Task: estimate the GAM result for a Be_Si center in ringwoodite (magnesium orthosilicate) (on 1 of 4 sublattice sites).
Answer: net spin moment of the cell 2 μB and largest spin moment on one atom 0.348 μB

Q: What does r2SCAN give for a film, in (100) orientation, of AuPdSrAs2 (~9 Å thick, indexed on the ordered crystal's axes, outermost Au replaced by Cu)?
A: The density of states within about 0.2 eV of the Fermi level is 0.372 states/eV per atom.

Task: estimate the r2SCAN result for the (1 0 0) surface plane of Nb3Ti7 (space group C2/m) (13.0 Å slab) (remark: doubtful: it includes the strain energy of another functional's geometry).
Answer: surface energy 2.24 J/m2

Q: What does HSE06 give for NbW3Ta (space group Fmm2)?
A: The volume is 16.5 Å³/atom.

Experiment gives Li3PO4 (Pnma) a volume of 9.93 Å³/atom (diffraction).
Q: What does PBEsol give for lithium phosphate (space group I-42m)?
A: The volume is 9.6 Å³/atom.

Task: estimate the HSE06 result for a Sb_Bi center in a sheet of BiPd5Se2 (on 1 of 4 sublattice sites).
Answer: density of states within about 0.4 eV of the Fermi level 0.302 states/eV per atom

Q: What does LDA give for a P_S center (site 4 of 4) in ZnHg2S2Se (space group Cm) (on 1 of 12 sublattice sites) (remark: doubtful: it includes the strain energy of another functional's geometry)?
A: The substitution energy is 1.78 eV.

Q: What does r2SCAN give for the (10-10) surface plane of Zn2Ag3Sc (space group P63/mmc) (11.6 Å slab)?
A: The calculated band gap is 0.00 eV.

Q: What does vdW-DF3-opt1 give for the (1 1 1) surface plane of L12 Rh3Ta (13.3 Å slab)?
A: The density of states within about 0.2 eV of the Fermi level is 0.808 states/eV per atom.

Task: estimate the HSE06+D3(BJ) result for SnGeSSe3 (space group P21/m).
Answer: calculated widest gap near the Fermi level 0.766 eV and calculated gap between filled and empty levels 0.766 eV

Q: What does r2SCAN give for Fe2Co5RuGa8 (space group I4/mmm)?
A: The density is 9.034 g/cm³, the mean distance to the nearest neighbour is 2.489 Å, the lattice constant a is 4.032 Å, the lattice constant c is 24.08 Å, the mean distance from Co to its 8 nearest neighbours is 2.478 Å and the mean distance from Ru to its 8 nearest neighbours is 2.522 Å.

When Zn3CdO4 (alloy, P63mc) is measured, the band gap is 2.46 eV (film, near-band-edge luminescence).
Q: What does HSEsol give for the (1 0 0) surface plane of Zn3CdO4 (space group I-42m) (11.7 Å slab)?
A: The calculated band gap is 1.18 eV.

Q: What does PBEsol give for FrSnAs (space group P63mc)?
A: The volume is 35.8 Å³/atom.

Q: What does PET-OMat-S (machine-learned potential) give for a V_P^0 center in Mo4As3P (space group Pm) (32-atom simulation cell, with respect to the elemental phases)?
A: The formation energy is 3.23 eV.

Q: What does SOGGA give for beta-tungsten monoboride (space group Cmcm)?
A: The density of states within about 0.4 eV of the Fermi level is 0.375 states/eV per atom.

Task: estimate the r2SCAN result for the (0 0 1) surface plane of MnLiF4 (space group P21/c) (13.1 Å slab).
Answer: surface energy 0.41 J/m2

Task: estimate the r2SCAN+rVV10 result for AuMg15C24 (space group Cm).
Answer: largest spin moment on one atom 0.179 μB

Q: What does r2SCAN give for Hf3SrAs4 (space group P63/mmc)?
A: The lattice constant a is 3.909 Å and the lattice constant c is 26.53 Å.

As measured, Fe3Ge (Pm-3m) has an ordered moment of 2.2 μB (for Fe, magnetization and Mossbauer spectroscopy).
Q: What does PBEsol give for D03 Fe3Ge?
A: The density of states within about 0.4 eV of the Fermi level is 0.882 states/eV per atom, the spin polarisation near the Fermi level is 1.11 % and the largest spin moment on one atom is 2.567 μB.

Q: What does revPBE0 give for a V_Fr^0 center in Ag3Rb2FrSb2 (space group R-3m) (cell size N_atoms = 32) (remark: doubtful)?
A: The net spin moment of the cell is 1 μB.

Task: estimate the SevenNet-l3i5 (machine-learned potential) result for CoTaP (space group Pnma).
Answer: volume 12.8 Å³/atom

Task: estimate the HSE06+D3(BJ) result for TaSn2S3Te3 (space group Cm) (remark: doubtful: it includes the strain energy of another functional's geometry).
Answer: formation energy -0.41 eV/atom

Task: estimate the rev-vdW-DF2 result for a V_Sr^0 center in NiMoSrP2 (space group I-4m2) (cell size N_atoms = 25).
Answer: density of states within about 0.4 eV of the Fermi level 0.535 states/eV per atom

Task: estimate the rVV10 result for SnPtSe4 (space group P-3m1).
Answer: density of states within about 0.4 eV of the Fermi level 0.208 states/eV per atom

Q: What does PET-MAD-S 1.6 (machine-learned potential) give for an As_Te center (site 2 of 3) in Pt3HfSe5Te3 (space group P3m1) (on 1 of 9 sublattice sites) (remark: doubtful: it includes the strain energy of another functional's geometry)?
A: The substitution energy is 0.76 eV.

Task: estimate the PBEsol result for Si substituting for Ga (site 4 of 9) in Ir2Ga9 (space group Pc) (1 in 36).
Answer: density of states within about 0.4 eV of the Fermi level 0.228 states/eV per atom

Task: estimate the LDA result for a Sb_Ti center in AlTi2C MAX phase (on 1 of 16 sublattice sites) (remark: doubtful: it includes the strain energy of another functional's geometry).
Answer: substitution energy 4.37 eV

Task: estimate the MS1 result for AlMgPd2 (space group P4/mmm).
Answer: volume 14.7 Å³/atom

Task: estimate the HSE06 result for the (11-20) surface plane of SnCa2Te3 (space group P-3m1) (4.5 Å slab).
Answer: mean distance to the nearest neighbour 2.962 Å, distance between the film's outermost nuclei 2.514 Å and shortest distance between two atoms 2.888 Å

Task: estimate the TASK result for an In_Cd center (next to 4 Te) in Zn3Cd2S2Te3 (space group Cm) (on 1 of 6 sublattice sites) (remark: doubtful: the moment doesn't fit the electron count, so bands are partly filled on this k-mesh).
Answer: net spin moment of the cell 0.778 μB and largest spin moment on one atom 0.151 μB

Q: What does HSE06 give for Sn2Ag2Au3 (space group C2/m)?
A: The density of states within about 0.2 eV of the Fermi level is 0.296 states/eV per atom.

Q: What does mBEEF give for a sheet of Hf4ZrS5Se5 (space group Cm) (1 layer) (remark: doubtful)?
A: The electron affinity is 5.16 eV.